C6H13O3P (P21/m): calculated and measured properties

### Volume
| source | value | notes |
|---|---|---|
| expt. | 8.77 Å³/atom | 203 K, diffraction |
| r2SCAN+rVV10 | 8.17 Å³/atom | calculated |